Simulation summary

GaCoMn2 (F-43m) (under biaxial strain of +2.4% in the (001) plane) was studied in DFT (PBEsol) (remark: doubtful; without LO-TO splitting), where its top optical phonon equals 281 cm⁻¹.
SnCd2SiAs4 (I-4) was studied in PET-OMAD-S (machine-learned potential) (remark: without LO-TO splitting), where its top optical phonon equals 366 cm⁻¹.
ZrCo2Zn (Fm-3m) was studied in r2SCAN meta-GGA (remark: without LO-TO splitting), where its top optical phonon equals 245 cm⁻¹.
2H-YCuO2 (P63/mmc) (+1% biaxial strain in the (0001) plane, other dimensions held) was studied in DFT (PBEsol) (remark: without LO-TO splitting), where its top optical phonon equals 717 cm⁻¹.
Within HSE06 hybrid DFT, γ''-Ni3Nb (I4/mmm) (+1% axial strain in the [110] direction) (remark: without LO-TO splitting) is found to have a top optical phonon of 256 cm⁻¹.
SnGe2Si5 (I-42m) was studied in vdW-DF-C09 (remark: without LO-TO splitting), where its top optical phonon equals 481 cm⁻¹.
Within DFT (PBEsol), AlZnCuAg (F-43m) (remark: without LO-TO splitting) is found to have a top optical phonon of 244 cm⁻¹.
Within r2SCAN meta-GGA, Ag2CaGeS4 (I222) (-0.75% axial strain in the [100] direction) (remark: without LO-TO splitting) is found to have a top optical phonon of 387 cm⁻¹.
tin sesquioxide (P21/c) (under biaxial strain of -0.75% in the (001) plane) was studied in r2SCAN meta-GGA (remark: without LO-TO splitting), where its top optical phonon equals 652 cm⁻¹.
AgNaF6 (R-3m) (at 1.5 gigapascals) was studied in PET-OMat-S (machine-learned potential) (remark: without LO-TO splitting), where its top optical phonon equals 596 cm⁻¹.
AgSbSn (Amm2) was studied in DFT (PBEsol) (remark: without LO-TO splitting), where its top optical phonon equals 111 cm⁻¹.
Within DFT (PBEsol), Al3NiIrRu (P4mm) (remark: without LO-TO splitting) is found to have a top optical phonon of 409 cm⁻¹.
Within r2SCAN meta-GGA, Zr4RuPd (P4/mmm) (remark: without LO-TO splitting) is found to have a top optical phonon of 239 cm⁻¹.
Within PET-OMAD-S (machine-learned potential), AuCuLu10 (I4/mmm) (+2.4% axial strain in the [001] direction) (remark: without LO-TO splitting) is found to have a top optical phonon of 112 cm⁻¹.
Within r2SCAN meta-GGA, zincite (zinc oxide) (+1% axial strain in the [1-100] direction) (remark: without LO-TO splitting) is found to have a top optical phonon of 541 cm⁻¹. Experimentally, unstrained ZnO (P63mc) has a highest zone-centre phonon of 551.7 cm⁻¹ (single crystal, 10 K, inelastic neutron scattering).
Within DFT-LDA, aluminum vanadate (F-43m) (+2% biaxial (001) strain at constant perpendicular cell length) (remark: without LO-TO splitting) is found to have a top optical phonon of 996 cm⁻¹.
Within r²SCAN+D3(BJ), potassium dititanate (C2/m) (remark: without LO-TO splitting) is found to have a top optical phonon of 913 cm⁻¹.
Within r²SCAN+rVV10, TaHf2S3Te3 (P3m1) (remark: without LO-TO splitting) is found to have a top optical phonon of 318 cm⁻¹.
Within r2SCAN meta-GGA, CsCaCl3 (P4/mbm) (remark: doubtful; without LO-TO splitting) is found to have a top optical phonon of 266 cm⁻¹.
ScAg2NaCl6 (R-3) (+2% axial strain in the [1-100] direction) was studied in DFT (PBEsol) (remark: without LO-TO splitting), where its top optical phonon equals 279 cm⁻¹.
Cu3Co2Ti3 (P-62m) was studied in PET-OMat-S (machine-learned potential) (remark: without LO-TO splitting), where its top optical phonon equals 267 cm⁻¹.
Ru2Co (P63/mmc) was studied in SevenNet-l3i5 (machine-learned potential) (remark: without LO-TO splitting), where its top optical phonon equals 235 cm⁻¹.
Within rVV10, Ga2Hg2Se3Te (R3m) (remark: without LO-TO splitting) is found to have a top optical phonon of 240 cm⁻¹.
Within PET-OMat-S (machine-learned potential), Al2Ga3AsSb4 (Imm2) (remark: without LO-TO splitting) is found to have a top optical phonon of 333 cm⁻¹.